Calculated properties

Task: estimate the PET-OMat-S+D3(BJ) (machine-learned potential) result for ScAlN₂ (Pmmn).
Answer: E_f -1.7 eV atom⁻¹

Q: What does DFT (PBE) give for CaBi2 (Cmcm) (remark: doubtful: it includes the strain energy of another functional's geometry)?
A: The E_f is -0.5 eV atom⁻¹.

Q: What does r2SCAN meta-GGA give for Si₂SnGe (P31m)?
A: The E_f is 0.1 eV atom⁻¹.

Task: estimate the DFT (PBEsol) result for W₆C₅ (C2/m).
Answer: E_f 0.1 eV atom⁻¹

Task: estimate the PET-OMAD-S (machine-learned potential) result for Ga₃NAs₂ (Cm).
Answer: E_f -0.2 eV atom⁻¹

Task: estimate the DFT-LDA result for 2H-MoTe2 (P63/mmc) (remark: doubtful: it includes the strain energy of another functional's geometry).
Answer: E_f -0.3 eV atom⁻¹
Measurements on MoTe2 (P21/m) find a formation enthalpy of -84 kJ/mol, or -0.2902 eV/atom (powder, 298.15 K, quoted from O'Hare and Hope).

Task: estimate the DFT (PBEsol) result for PtCuAl₄ (I422).
Answer: E_f -0.4 eV atom⁻¹

Q: What does DFT (PBEsol) give for NaLiGa₈ (C2/m)?
A: The E_f is -0.1 eV atom⁻¹.

Q: What does r2SCAN meta-GGA give for TiSn₂Se₆ (R-3) (remark: doubtful: it includes the strain energy of another functional's geometry)?
A: The E_f is -0.6 eV atom⁻¹.

Task: estimate the PBEsol+D3 result for rh-In₂O₃.
Answer: E_f -1.7 eV atom⁻¹
When it is measured, the formation enthalpy is -925.92 kJ/mol (α, 298 K).

Q: What does r2SCAN+rVV10 give for Mn₃Ir (P6₃/mmc)?
A: The E_f is 0.1 eV atom⁻¹.

Task: estimate the SevenNet-l3i5 (machine-learned potential) result for LaScTa₂O₈ (C222).
Answer: E_f -3.2 eV atom⁻¹

Task: estimate the DFT-LDA result for SnPt₂S₃Se₃ (Cm).
Answer: E_f -0.5 eV atom⁻¹

Q: What does PET-OMAD-S+D3(BJ) (machine-learned potential) give for a nanosheet of 6R-PbI₂ (1-layer)?
A: The E_f is -0.8 eV atom⁻¹.

Task: estimate the rev-vdW-DF2 result for 3R-MoSe₂.
Answer: E_f -0.7 eV atom⁻¹
Experiment gives MoSe2 (P63/mmc) a formation enthalpy of -234.2 kJ/mol, or -0.8091 eV/atom (powder, 298.15 K, fluorine-combustion calorimetry).

Q: What does MACE-MPA-0 (machine-learned potential) give for HfTaSi (Fmmm)?
A: The E_f is -0.6 eV atom⁻¹.

Task: estimate the PBE+D3(BJ) result for ZnSiO₃ (C2/m).
Answer: E_f -2.1 eV atom⁻¹
In experiments on ZnSiO3 (phase not stated), the formation enthalpy is -1262 kJ/mol.

Task: estimate the PET-OMat-S (machine-learned potential) result for TiTa₂Co₉ (Cmmm).
Answer: E_f -0.3 eV atom⁻¹

Q: What does PBE+D3(BJ) give for MgCdZn₂O₄ (Amm2)?
A: The E_f is -1.6 eV atom⁻¹.

Q: What does SevenNet-0 (machine-learned potential) give for BiGaO₃ (R32)?
A: The E_f is -1.4 eV atom⁻¹.

Task: estimate the DFT-LDA result for a nanosheet of TaSnS₄ (P2/m) (1-layer) (remark: doubtful: it includes the strain energy of another functional's geometry).
Answer: E_f -0.7 eV atom⁻¹

Q: What does PET-OMAD-S (machine-learned potential) give for Zr₃ScB₂C₄ (Amm2)?
A: The E_f is -0.7 eV atom⁻¹.

Q: What does DFT (PBE) give for CSi₃ (P3m1)?
A: The E_f is 0.3 eV atom⁻¹.

Task: estimate the DFT-LDA result for Y₂CaSe₄ (Fd-3m) (remark: doubtful: it includes the strain energy of another functional's geometry).
Answer: E_f -1.9 eV atom⁻¹